{"formula": "Mg3ZnIn2P2N8", "sg": "P1", "xc": "TASK", "theoretical band gap [eV]": 2.95}
{"formula": "AgAl2S3I", "sg": "Cm", "xc": "GGA-PBEsol", "theoretical smallest valence-to-conduction band gap at the same k-point [eV]": 1.846}
{"formula": "C12H12O4", "sg": "C2/m", "case": "at a pressure of 4.5 GPa", "xc": "r²SCAN+D3(BJ)", "mean atomic volume [Å^3/atom]": 7.2}
{"formula": "ScPS4", "sg": "P-1", "case": "-2.25% biaxial strain in the (001) plane", "xc": "rev-vdW-DF2", "effective mass of electrons [m0]": 0.93}
{"formula": "C12H28NiP2Se4", "sg": "P2_1/c", "xc": "optB88-vdW", "theoretical band gap [eV]": 0.95}
{"formula": "Sn2SiSe3S", "sg": "Cm", "case": "Cm-type order, 33% pairs of dissimilar atoms", "xc": "r2SCAN meta-GGA", "energy relative to the Cm ordering with 56% unlike pairs [meV/atom]": -0.207}
{"formula": "MoIrCu2Al2", "sg": "Fmm2", "xc": "PET-OMat-S (machine-learned potential)", "lowest q = 0 optical phonon frequency ν_opt (minus sign if imaginary) [1/cm]": 80.62}
{"formula": "Fe2NiSn3", "sg": "Cmmm", "xc": "HSE06 hybrid DFT", "lowest q = 0 optical phonon frequency ν_opt (minus sign if imaginary) [1/cm]": 76.84}
{"formula": "Hf2Sn3S4Se6", "sg": "P3m1", "case": "+0.75% equibiaxial strain in (0001)", "xc": "PET-OMat-S+D3(BJ) (machine-learned potential)", "strain energy [meV/atom]": 1.100, "⟨σ∥⟩ (tension positive) [GPa]": 0.941}
{"formula": "Sr2Ta2O7", "sg": "Cmc2_1", "xc": "r2SCAN meta-GGA", "distance from oxygen to the furthest atom in its first coordination sphere [Å]": 2.167}
{"formula": "BiP", "sg": "R-3m", "case": "at a pressure of 0.5 GPa", "xc": "GGA-PBEsol", "mean atomic volume [Å^3/atom]": 24.9}
{"formula": "MoH3F3", "sg": "R3m", "case": "at 12 GPa", "xc": "r²SCAN+rVV10", "mean atomic volume [Å^3/atom]": 7.5}
{"formula": "Zn2SiO4-V", "sg": "Imma", "case": "-2.4% equibiaxial strain in (100)", "xc": "r2SCAN meta-GGA", "effective mass of electrons [m0]": 0.33}
{"formula": "Ba2SrCaSe3S", "sg": "C2/m", "case": "C2/m-type order, 50% pairs of dissimilar atoms", "xc": "r2SCAN meta-GGA", "hole effective mass (harmonic mean over directions) [m0]": 0.555, "total-energy difference E − E(ordered Pm) [meV/atom]": 8.747}
{"formula": "Na2PdSe2", "sg": "Cmc2_1", "xc": "r2SCAN meta-GGA", "E_form [eV per atom]": -0.96}
{"formula": "BaCaMg4P4", "sg": "Cmme", "xc": "r2SCAN meta-GGA", "mean atomic volume [Å^3/atom]": 22.9}
{"formula": "In4AlP2As3", "sg": "R3m", "xc": "MACE-MPA-0 (machine-learned potential)", "remark": "without LO-TO splitting", "top zone-centre optical mode [1/cm]": 398}
{"formula": "Ni5InAs", "sg": "P4/mmm", "xc": "SevenNet-0 (machine-learned potential)", "remark": "without LO-TO splitting", "top zone-centre optical mode [1/cm]": 269}
{"formula": "C50H56F4N4O2", "sg": "P-1", "xc": "rVV10", "lowest q = 0 optical phonon frequency ν_opt (minus sign if imaginary) [1/cm]": 27.51}
{"formula": "CdZnSSe", "sg": "R3m", "xc": "v2-sregTM", "theoretical smallest valence-to-conduction band gap at the same k-point [eV]": 1.056, "experimental value": "Cd0.5Zn0.5S0.5Se0.5 (wurtzite, P63mc): band gap = 2.43 eV (film, 300 K, optical transmission)"}
{"formula": "Sc4TeS2", "sg": "Cmcm", "case": "+1.5% biaxial strain in the (010) plane, other dimensions held", "xc": "r2SCAN meta-GGA", "near-Fermi-level density of states (DOS, window half-width ≈ 0.4 eV) [states/eV per atom]": 0.597, "strain energy [meV/atom]": 5.271, "⟨σ∥⟩ (tension positive) [GPa]": 2.789}
{"formula": "BaSn3O4", "sg": "P-62c", "xc": "GGA-PBEsol", "hole effective mass (harmonic mean over directions) [m0]": 0.801, "Voigt–Reuss–Hill shear modulus [GPa]": 22.13, "VRH Young's modulus [GPa]": 56.50, "elastic stiffness constant C11 [GPa]": 55.50, "elastic stiffness constant C12 [GPa]": 34.10}
{"formula": "Zr4FeN2", "sg": "Cmcm", "case": "spins ferromagnetic", "xc": "HSE06 hybrid DFT", "near-Fermi-level density of states (DOS, window half-width ≈ 0.4 eV) [states/eV per atom]": 0.354, "spin polarisation in the vicinity of the Fermi level [%]": 16.71}
{"formula": "CoGe4", "sg": "P3121", "case": "on the lattice of RuGe4", "xc": "HSE06 hybrid DFT", "near-Fermi-level density of states (DOS, window half-width ≈ 0.4 eV) [states/eV per atom]": 0.176}